Benchmark for cherepanovite (RhAs)

Volume: lab: 15.09 Å³/atom (diffraction) | calculated: HISS+SOC 15.11 Å³/atom; DFT-HSE06 15.27 Å³/atom; optB88-vdW 16.42 Å³/atom; DFT-r2SCAN 15.61 Å³/atom; DFT-PBE 15.93 Å³/atom; r2SCAN+rVV10 15.45 Å³/atom; PET-OMAD-S (machine-learned potential) 15.34 Å³/atom; DFT (LDA) 15 Å³/atom; DFT-PBEsol 15.3 Å³/atom; PET-OMat-S (machine-learned potential) 15.93 Å³/atom; SevenNet-l3i5 (machine-learned potential) 16.04 Å³/atom; vdW-DF3-opt2 15.8 Å³/atom
Superconducting temperature: lab: 0.58 K (B31) | calculated: DFT-r2SCAN 0.54 K; r2SCAN, by Allen and Dynes formula 0.62 K; isotropic Eliashberg theory in PBEsol 0.3 K; r2SCAN, by McMillan's formula 0.61 K; anisotropic Eliashberg theory in PBEsol 0.4 K; isotropic Eliashberg theory in r2SCAN 0.6 K; anisotropic Eliashberg theory in r2SCAN 0.8 K
Band gap: lab: 0 eV (B31, a metal, no gap) | calculated: PBEsol+DMFT 0.00 eV; DFT-PBE 0.00 eV; DFT-HSE06 0.00 eV; DFT-PBEsol 0.00 eV; vdW-DF3-opt2 0.00 eV; WC 0.00 eV; DFT-r2SCAN 0.00 eV; DFT (LDA) 0.00 eV; MGGAC 0.00 eV; r2SCAN+rVV10 0.00 eV; HISS+SOC 0.00 eV; optB88-vdW 0.00 eV; TM 0.00 eV
Density: lab: 9.72 g/cm³ (cherepanovite, natural mineral with minor Ru, Pt, Ni, calculated from X-ray cell) | calculated: DFT-PBE 9.27 g/cm³; DFT-r2SCAN 9.46 g/cm³; DFT-HSE06 9.67 g/cm³; r2SCAN+rVV10 9.56 g/cm³; DFT (LDA) 9.84 g/cm³; DFT-PBEsol 9.65 g/cm³